Simulation summary

Compound, Symmetry, Functional, Remark, Result, expt.
Pb9(ClO4)2F16, "R-3, #148", r2SCAN+rVV10, -, volume 16 Å³/atom, "volume 16.84 Å³/atom (150 K, diffraction)"
ordered TiIn0.2Al0.8, "P4/mmm, #123", "r2SCAN, for the best-conducting or the mean polarisation", above a zero of ε1 at 1.57 eV that is too damped to count, energy of the lowest plasmon for the best-conducting or the mean polarisation 16.22 eV, -